Calculated properties

crystal  space group  functional  volume [Å³ per atom]  measured
PdPt₄S₅ (palladium platinum sulfide)  P4₂/mmc, #131  r²SCAN  18.7  -
GeS (germanium monosulfide)  Cmcm, #63  r2SCAN+D4  24.6  GeS (Pnma): volume = 20.48 Å³/atom (diffraction)
Ni₅Ti₃O₁₂ (nickel titanium oxide)  R3̄, #148  r2SCAN+U  9.9  -
KZn12Al  Fm-3c  r²SCAN  16.2  -
Mg₂HfN₂ (magnesium hafnium nitride)  R3̄m, #166  r2SCAN+rVV10  13.4  -
Ti7SiO16  R-3  r2SCANh  9.2  -
TaB₂ (tantalum diboride)  P6₃/mmc, #194  r²SCAN  10.4  TaB2 (P6/mmm): volume = 8.81 Å³/atom (diffraction)
Ca₅CuO₆ (calcium copper oxide)  C2/m, #12  r2SCAN+U  13.1  -